Cs12FeIr3F28 [Immm]; HSE06; calculated band gap: 0.00 eV
Pd5SnSe2 [I4/mmm]; r2SCAN+rVV10; calculated band gap: 0.00 eV
K3Cu3As2 [R-3m]; HSE06; calculated band gap: 2.06 eV
xenotime-type LuPO4; HSE06; calculated band gap: 7.99 eV; vs observed: band gap = 8.3 eV
Sc2S3 [Fddd]; HSE06; calculated band gap: 2.00 eV; vs observed: band gap = 2.78 eV
Y2Te4O11 [C2/c]; HSE06; calculated band gap: 4.64 eV
perovskite LaWN3; QSGW; calculated band gap: 2.18 eV; vs observed: band gap = 1.2 eV (powder)
rock-salt PbTe [Fm-3m]; HSE06; calculated band gap: 1.19 eV; vs observed: band gap = 0.31 eV (rock salt, 300 K)
Ag6ZnGa [P4/mmm]; r²SCAN; calculated band gap: 0.00 eV
GaBi2Te [P4/mmm]; r2SCAN+rVV10; calculated band gap: 0.00 eV
inverse trirutile Cr2TeO6; r2SCAN+rVV10; calculated band gap: 1.73 eV
Gd2MgIr2 [P4/mbm]; r²SCAN; calculated band gap: 0.00 eV
Rb6Na4Tl12Pb [Im-3]; r2SCAN+rVV10; calculated band gap: 0.00 eV
Sr2CdTeO6 [P21/c]; HSE06; calculated band gap: 3.53 eV; vs observed: band gap = 3.8 eV (powder, diffuse reflectance)
ScGaO3 [P63cm]; DD-r2SCANH with spin-orbit coupling; calculated band gap: 6.01 eV
Ca2Pt2Ge [C2/c]; r²SCAN; calculated band gap: 0.00 eV
BiSe2 [C2/m]; HSE06; calculated band gap: 1.27 eV
Li2Si3O7 [Pbcm]; HSE06; calculated band gap: 7.22 eV
Pb27Ti2MoO33 [P1]; HSE06; calculated band gap: 0.00 eV
Zn16SnSi7O32 [I-4]; r2SCANh; calculated band gap: 3.99 eV
BaPb2(SO4)3 [P1]; HSE06; calculated band gap: 5.90 eV
ilmenite-type LiAsO3; HSE06; calculated band gap: 6.01 eV
Bi2SeS2 [R-3m], start: r²SCAN; GW (G0W0 from r2SCAN); calculated band gap: 1.35 eV
K2CdTe2 [Ibam]; DD-r2SCANH with spin-orbit coupling; calculated band gap: 3.27 eV